Calculated properties

| Crystal | Space group | System | experiment | Theory | Remark | Computed optical band gap energy [eV] |
|---|---|---|---|---|---|---|
| orthorhombic LaGaO3 | - | r2SCAN-optimized structure | band gap 4.4 eV | G0W0 and the Wannier-Mott model, for the lowest exciton, which may be dark or indirect | with the binding by the Wannier–Mott model | 5.64 |
| Ga2SnGeS6 | Fdd2 | geometry from r2SCAN plus rVV10 nonlocal correlation | - | G0W0 and the Wannier-Mott model, for the lowest exciton, which may be dark or indirect | with the binding by the Wannier–Mott model | 2.42 |